Compound  Space group  Theory  Bulk modulus B_0 [GPa]  experiment
zinc-blende CuCl  F-43m  vdW-DF2  40  bulk modulus 39.3 GPa (sphalerite)
MoB-type BW  -  revPBE  335  bulk modulus 381 GPa (powder, radial X-ray diffraction in a diamond anvil cell to 36 GPa)
tetragonal Br5CsPb2  -  PBE+D3  16  bulk modulus 11.5 GPa (tetragonal layered, high-pressure diffraction)
B3Ca4GdO10  Cm, No. 8  optB88-vdW  105  -